Calculated properties

DFT-PBE run on Mo3S4Te2, 2D sheet (remark: doubtful) finished: electron affinity = 3.3 eV
HSE06@PBE run on B1 SrTe finished: theoretical band gap = 2.4 eV; vs experiment: smallest direct gap = 3.6 eV (optical spectroscopy)
DFT (r2SCAN) run on Hf2ZrTaSe8 (space group #10) (remark: doubtful) finished: density of states within about 0.4 eV of the Fermi level = 0.241 states/eV per atom
PET-OMAD-S (machine-learned potential) run on RbRu4O8 (space group I4/m), +3.6% biaxial strain in the (001) plane, other dimensions held finished: energy relative to the unstrained cell = 24.79 meV/atom, mean in-plane stress, positive in tension = 8.972 GPa